{"compound": "hexagonal germanium dioxide", "method": "GGA-PBE", "formation energy from the elements [eV/atom]": -1.56, "measured": "formation enthalpy = -550 kJ/mol (298 K, thermochemical tables)"}
{"compound": "titanium monosilicide", "space_group": "Cmmm, orthorhombic", "system": "(010) slab, 8.4 Å film", "method": "GGA-PBE", "E_surf [J m-2]": 1.17}
{"compound": "ReMoS₂Te₂", "space_group": "Imm2, orthorhombic", "method": "r²SCAN", "a [Å]": 7.027, "unit-cell parameter b [Å]": 7.350, "c-axis length [Å]": 10.31}
{"compound": "MgMn4O6", "space_group": "P-1", "method": "LDA", "maximum site-projected spin moment [μB]": 4.505}
{"compound": "titanium orthosilicate", "space_group": "Cmmm, orthorhombic", "system": "Va_O⁰ center (next to 2 Si and 1 Ti), 24-atom cell", "method": "GGA-PBE", "calculated largest spacing between adjacent energy levels near the Fermi level [eV]": 1.504, "calculated occupied-unoccupied gap [eV]": 0.435}
{"compound": "ordered MgS₀.₇₅Te₀.₂₅", "space_group": "Amm2, orthorhombic", "method": "r²SCAN", "V/N [Å³/atom]": 25.2}
{"compound": "ordered GaTe₀.₂₅Se₀.₂₅S₀.₅", "space_group": "P3m1, trigonal", "method": "PBE+D3(BJ)", "calculated largest spacing between adjacent energy levels near the Fermi level [eV]": 0.417, "calculated occupied-unoccupied gap [eV]": 0.417}
{"compound": "ordered Hf₀.₅Zr₀.₅O₂", "space_group": "P2₁, monoclinic", "system": "(001) slab, 10.6 Å film", "method": "GGA-PBE", "electron affinity [eV]": 1.63}